At the GW (G₀W₀@PBE) level, matlockite-type YOCl (+3.38% [001]/[100] shear strain) shows a calculated direct gap Eg,dir of 6.844 eV.

At the HSE06@PBE level, tetragonal TaO2F in P42/mmc (6 GPa) shows a calculated direct gap Eg,dir of 4.432 eV. As measured, TaO2F (perovskite-type with empty A site, Pm-3m) at ambient pressure has a band gap of 4.1 eV (powder, diffuse reflectance).

According to HSE06@PBE, monoclinic W2Mo2S7Se in Pm has a calculated direct gap Eg,dir of 1.870 eV.

At the optB88-vdW level, Ga2AlN3 in P63mc shows a calculated direct gap Eg,dir of 2.629 eV. In the lab, Ga2AlN3 (alloy, P63mc) shows a band gap of 4.09 eV (film, photoluminescence peak).

According to DFT (PBE), monoclinic Ta3SbO10 in Pm (uniaxial strain ε = +2.25% along [010]) has a calculated direct gap Eg,dir of 1.289 eV.

At the hybrid DFT (HSE06) level, pyrargyrite (Ag3SbS3) shows a calculated direct gap Eg,dir of 2.377 eV.

At the HSE06@PBE level, tetragonal Al2GaBAs4 in P-42m ((001) biaxial strain, ε = -1.2%) shows a calculated direct gap Eg,dir of 1.762 eV.

At the DFT (PBE) level, orthorhombic SrCaTi2O6 in Cmmm ((001) biaxial strain, ε = +2%) shows a calculated direct gap Eg,dir of 1.982 eV.

At the PBE0 level, Pb2MgS2Se in P-3m1 (+3% biaxial strain in the (0001) plane) shows a calculated direct gap Eg,dir of 1.782 eV.

According to r2SCAN+D3(BJ), monoclinic KAgGeS3 in P21 has a calculated direct gap Eg,dir of 2.398 eV.

According to AM05, rhombohedral Sr2SiCO6 in R32 ((0001) biaxial strain, ε = +3%) has a calculated direct gap Eg,dir of 3.272 eV.

At the DFT (r2SCAN) level, chalcopyrite AgInS2 in I-42d shows a calculated direct gap Eg,dir of 0.809 eV. In the lab, it shows a band gap of 1.87 eV (tetragonal chalcopyrite).

According to HSE06@PBE, an isolated sheet of Pb2Si4As3P3 (cell parameters taken from Si4Ge2As3P3) has a calculated direct gap Eg,dir of 1.869 eV.

According to PBE0@PBE, monoclinic Cd6Hg2MgZnTe10 in Pm has a calculated direct gap Eg,dir of 1.619 eV.

At the GW (G₀W₀@PBE) level, alpha-Al2O3 in R-3c shows a calculated direct gap Eg,dir of 8.511 eV. As measured, it has a band gap of 8.86 eV (sapphire, perpendicular orientation).

At the PBE0@PBE level, SrMgO2 in P4/mmm shows a calculated direct gap Eg,dir of 4.234 eV.

According to DFT (PBE), defect chalcopyrite CdIn2Te4 in I-4 has a calculated direct gap Eg,dir of 0.824 eV. In the lab, it shows a smallest direct gap of 1.25 eV (293 K, unpolarized, optical absorption).

According to GW (G₀W₀@PBE), tetragonal PbTiO3 has a calculated direct gap Eg,dir of 4.540 eV.

According to PBE+D3(BJ), W2S3Se in P3m1 (+2.4% biaxial strain in the (0001) plane, other dimensions held) has a calculated direct gap Eg,dir of 1.137 eV.

According to HSE06@PBE, rhombohedral Pb3Si3N8 in R3 (cell parameters taken from Ge3Si3N8) has a calculated direct gap Eg,dir of 2.584 eV.

According to PBE0@PBE, trigonal ordered Cd0.5Zn0.5S in P3m1 has a calculated direct gap Eg,dir of 3.200 eV.

According to hybrid DFT (HSE06), an isolated sheet of Sc2Te3 (+2% uniaxial strain along the shortest lattice vector) has a calculated direct gap Eg,dir of 1.914 eV.

At the SCAN level, MgZnHfSnO6 in R3 shows a calculated direct gap Eg,dir of 3.884 eV.

At the GW (G₀W₀@PBE) level, trigonal ordered Mg0.5Hg0.5Se in P3m1 (uniaxial strain ε = -2.25% along [1-100]) shows a calculated direct gap Eg,dir of 0.774 eV.